Compound & Space group & Case & Method & Remark & Result & observed \\
\hline
GeSi$_5$ & P$\bar{3}$m1, no. 164 & +2% uniaxial strain along [0001], other dimensions held & CHGNet 0.3.0 (machine-learned potential) & - & lowest zone-center optical phonon frequency (negative if imaginary) 38.53 1/cm & - \\
Cu$_2$SnSiP$_4$ & I$\bar{4}$, no. 82 & - & r2SCAN & - & volume 19.3 Å³ per atom & - \\
Fe$_7$Ni$_3$ & C2/m, no. 12 & +1% uniaxial strain along [001] & BEEF-vdW & - & net magnetization 1.91 Bohr magnetons per atom & unstrained Fe0.7Ni0.3 (alloy): saturation moment per atom = 2.272 μB (2 K, mean moment, mainly bcc with minor fcc before annealing) \\
HfS3 & Cmcm & - & HSE06+D3 & - & lattice parameter along the a axis 5.075 Å; b lattice parameter 18.46 Å; unit-cell parameter c 3.578 Å; D$_{calc}$ 5.443 g/cc; average nearest-neighbor distance 2.314 Å; minimum distance from S to its nearest neighbors 2.058 Å & HfS3 (P21/m): density = 5.7 g/cm³ \\
NbW2Al & I4/mmm & - & HSE12s & - & computed VBM–CBM gap 0.00 eV & - \\
NaCl-type potassium bromide & - & +3% uniaxial strain along [111] & PBEsol+D3(BJ) & - & one-third of the trace of the high-frequency dielectric tensor 2.603; long-wavelength refractive index n$_∞$ averaged over polarisation directions 1.613; Δn (n$_e$ − n$_o$) 0.004 & unstrained KBr (Fm-3m): refractive index = 1.52 (mid-IR optics); unstrained KBr (NaCl structure, Fm-3m): electronic permittivity = 2.33 (square of refractive index) \\
CsNa$_2$BiSe$_4$ & I$\bar{4}$2m, no. 121 & - & PBEsol & - & ΔH$_f$ -0.66 eV per atom & - \\
HfV$_2$N & Cmmm, no. 65 & on the lattice of HfTi2N & BLYP & - & density of states within about 0.2 eV of the Fermi energy 1.190 states/eV per atom; average v$_F$ 1.970 10⁵ m/s; spin polarisation near the Fermi level 4.14 %; largest atomic spin magnetic moment 0.244 μB & - \\
Mg$_3$VCo$_4$ & R$\bar{3}$m, no. 166 & - & SevenNet-0 (machine-learned potential) & without LO-TO splitting & highest Γ-point phonon frequency 350 1/cm & - \\
rutile ruthenia & - & -0.5% biaxial strain in the (110) plane & MS-B86bl & - & density of states within about 0.2 eV of the Fermi energy 0.493 states/eV per atom; energy difference ΔE with respect to the unstrained lattice 1.276 meV/atom; mean in-plane stress σ$_∥$ (positive = tensile) -3.333 GPa & - \\
LaN$_2$ & Fm$\bar{3}$m, no. 225 & - & HSE06 & - & ΔH$_f$ 0.95 eV per atom & - \\
Mn2V2O7 & C2/c & - & PET-OMat-S (machine-learned potential) & - & bulk modulus B 59 GPa & - \\
Hf$_2$IrRhPd$_2$Ga$_2$ & P$\bar{4}$m2, no. 115 & on the lattice of Hf2IrRhCo2Ga2 & PBEsol & - & reflectivity at 589 nm 42.06 %; index of refraction at 589 nm 2.537; imaginary refractive index (589 nm) 2.237; index of refraction at 193 nm 1.795; imaginary refractive index (193 nm) 2.437 & - \\
ordered Sn$_{0.5}$Si$_{0.5}$O$_2$ & P312, no. 149 & - & HSE06 & - & computed VBM–CBM gap 3.83 eV & - \\
VCr4Mo2 & R-3m & - & RPA@r2SCAN & - & ΔH$_f$ -0.01 eV per atom & - \\
C31H16Br2N9 & P-1 & at 1.5 GPa & PET-OMAD-S+D3(BJ) (machine-learned potential) & doubtful: the cell isn't fully relaxed & lowest zone-center optical phonon frequency (negative if imaginary) 30.76 1/cm & - \\
Ta2NbMo3 & R-3m & - & r2SCAN & - & volume 17.3 Å³ per atom & - \\
TaTi$_2$Se$_6$ & C2/m, no. 12 & -1.2% biaxial strain in the (001) plane & HSE06+D3(BJ) & - & volume 20.6 Å³ per atom & - \\
Ga2Al4N3As3 & P3m1 & +0.8% uniaxial strain along [1-100] & PET-OMAD-S (machine-learned potential) & - & volume 16.2 Å³ per atom & - \\
NpIr2Si2 & P4/nmm & +2.25% uniaxial strain along [001] & r2SCAN+SOC & not the ground state & density of states within about 0.2 eV of the Fermi energy 0.619 states/eV per atom; largest atomic spin magnetic moment 3.317 μB; largest magnitude of the atomic orbital moment μ$_L$ 2.280 μB & - \\
Al$_5$PBi$_2$Sb$_2$ & I$\bar{4}$m2, no. 119 & - & PBEsol & - & hole effective mass (harmonic mean over directions) 0.093 m₀ & - \\
CdCu7O8 & P3m1 & - & r2SCAN & - & volume 11.7 Å³ per atom & - \\
Rh$_2$AuGe & Fm$\bar{3}$m, no. 225 & - & HSE06 & without LO-TO splitting & highest Γ-point phonon frequency 193 1/cm & - \\
KBaSb & F$\bar{4}$3m, no. 216 & - & SOGGA & doubtful & ε(0) 9.8 & - \\
Ni$_3$Rh$_3$Al$_2$ & Pmmm, no. 47 & - & HSE06 & doubtful; without LO-TO splitting & highest Γ-point phonon frequency 328 1/cm & - \\
In$_6$N$_3$PAs$_2$ & P3m1, no. 156 & - & PBEsol & - & ΔH$_f$ 0.09 eV per atom & - \\
CuAsTe$_3$ & Cmc2$_1$, no. 36 & - & MACE-MPA-0 (machine-learned potential) & doubtful: the cell is unstable against strain in DFT & bulk modulus B 45 GPa & - \\
Ba$_2$CuAgSb$_2$ & P$\bar{6}$m2, no. 187 & +2% uniaxial strain along [11-20] & r2SCAN & - & unit-cell parameter c 9.382 Å; D$_{calc}$ 6.167 g/cc; average nearest-neighbor distance 3.014 Å; minimum distance from Ag to its nearest neighbors 2.746 Å; longest center-to-vertex distance in the Ag coordination polyhedron 2.768 Å; ⟨ε$_⊥$⟩ -0.514 % & - \\
Pb$_2$Cd$_5$SeTe$_6$ & R3m, no. 160 & on the lattice of Pb2Ge5SeTe6 & PBEsol & - & density of states within about 0.4 eV of the Fermi energy 0.302 states/eV per atom & - \\
yttrium aluminum garnet (Y$_3$Al$_5$O$_{12}$) & - & - & SevenNet-0 (machine-learned potential) & - & volume 11.1 Å³ per atom & volume = 10.80 Å³/atom (293 K, diffraction) \\
W$_6$Cu$_7$ & R$\bar{3}$m, no. 166 & - & EAM (force field) & - & lowest zone-center optical phonon frequency (negative if imaginary) 66.06 1/cm & - \\
Y$_2$Pt$_3$PdGa$_2$ & P3m1, no. 156 & - & r2SCAN & - & lattice parameter along the a axis 4.349 Å; unit-cell parameter c 9.111 Å; D$_{calc}$ 11.23 g/cc; average nearest-neighbor distance 2.694 Å & - \\